Calculated properties

With EAM (force field), we obtain for the Ni-Cu compound NiCu₅ (space group C2/m) (under biaxial strain of -1% in the (001) plane) an energy relative to the unstrained structure of 2.198 meV/atom and a ⟨σ∥⟩ (tension positive) of -3.076 GPa.
Calculations on Mn3SSe2 (space group C2/m) with DFT (PBEsol) yield an a of 6.355 Å, a b of 11.10 Å, a length of lattice vector c of 3.666 Å, a density ρ of 5.561 g/cm3, a mean NN distance of 2.552 Å and a β angle of the conventional unit cell of 124.9 deg.
With revTPSS, we obtain for the Mn-Pt-Bi compound MnPtBi (space group P4₂/mmc) (remark: doubtful: it includes the strain energy of another functional's geometry) a formation enthalpy of 0.0 eV atom⁻¹.
With HSE06 hybrid DFT, we obtain for ordered InP₀.₂As₀.₈ (space group I4̄m2) (under biaxial strain of +3% in the (001) plane) (remark: doubtful: the step to a band edge, which was taken from another method's bands, may not hold here) a calculated energy gap of 0.0 eV.
With r2SCAN meta-GGA, we obtain for GeSiW (space group C2/m) (under biaxial strain of +2.4% in the (010) plane) a cell volume per atom of 15 A^3/atom.
Calculations on a 2D sheet of TiSnSe₄ (titanium tin selenide) (under an in-plane biaxial strain of +1%) with DFT (PBEsol) yield a calculated energy gap of 0.0 eV.
Calculations on GdMn₄Si₂ (gadolinium manganese silicide) (space group Pnnm) with PBE+U yield a magnetic moment per atom of 0.9 μB per atom.
With DFT (PBEsol), we obtain for ε-NTa (space group P6̄2m) a cell volume per atom of 11 A^3/atom. When it is measured, the volume is 11.34 Å³/atom (diffraction).
With DFT (PBE), we obtain for CaYGaO₄ (calcium yttrium gallium oxide) (space group I4mm) a hole effective mass (harmonic mean over directions) of 1.443 m_0.
Calculations on AlSb (space group Cm) (started as Cm) with DFT (PBEsol) (remark: doubtful) yield an energy difference ΔE with respect to the P1 phase of -4.68 meV/atom.
With DFT (PBE), we obtain for a 2D sheet of BiSbTe₃ a formation enthalpy of -0.2 eV atom⁻¹.
With PBE+D3(BJ), we obtain for MoSSe (space group P6̄m2) (P6̄m2 ordered phase, 30% dissimilar pairs) a cell volume per atom of 18 A^3/atom.
Calculations on RbSr₂V₃O₁₀ (rubidium strontium vanadium oxide) (space group P4/mmm) with r2SCAN meta-GGA yield a largest local spin magnetic moment μ_spin of 0.000 μ_B.
Calculations on ordered Sc₀.₈Al₀.₂N (space group I4/mmm) (+2% strain applied along the [100] axis) with DFT (PBE) (remark: doubtful: the gap is so narrow that the bands may be crossed or inverted) yield a calculated Eg^dir of 0.069 eV.
With DFT (PBEsol), we obtain for tetragonal SrZrO3 (space group I4/mcm) (+1.2% biaxial strain in the (001) plane) a cell volume per atom of 14 A^3/atom. Experimentally, unstrained SrZrO3 (Pnma) has a volume of 13.79 Å³/atom (diffraction).
With DFT-LDA, we obtain for CGeSiSn (space group Cm) (under biaxial strain of +1.5% in the (001) plane) a cell volume per atom of 18 A^3/atom.
Calculations on WAsI (space group P-6m2) with r2SCAN meta-GGA (remark: doubtful: it includes the strain energy of another functional's geometry) yield a formation enthalpy of 0.5 eV atom⁻¹.
Calculations on C₂N₂Nb₃Zr (space group Pm) with LAK yield a DOS near EF (about ±0.2 eV) of 0.522 states/eV per atom.
Calculations on TiMoN (titanium molybdenum nitride) (space group I4₁md) (under biaxial strain of +1.6% in the (001) plane) with DFT (PBE) yield an a of 4.297 Å, a length of lattice vector c of 8.018 Å, a density ρ of 7.080 g/cm3, a mean NN distance of 2.051 Å, a min. Ti–1NN distance of 2.042 Å and a distance from Ti to its farthest first-shell neighbor of 2.149 Å.
With DFT (PBEsol), we obtain for Gd2In (space group P63/mmc) a largest local spin magnetic moment μ_spin of 7.021 μ_B.
Calculations on Zr2SnSiO8 (space group I-4m2) (+1% biaxial strain in the (001) plane) with DFT (PBEsol) yield an electron band mass of 0.72 m_0.
Calculations on Al2PAs (space group Pmn21) with r2SCAN+D3(BJ)-ATM yield a formation enthalpy of -0.7 eV atom⁻¹.
With DFT-LDA, we obtain for AsCuFZn (space group P3m1) (under 6 GPa) a cell volume per atom of 15 A^3/atom.
With PET-MAD-S 1.6 (machine-learned potential), we obtain for NbTi2Si2Ge (space group P2/m) (+4.5% biaxial strain in the (001) plane) an energy relative to the unstrained structure of 41.51 meV/atom and a ⟨σ∥⟩ (tension positive) of 9.370 GPa.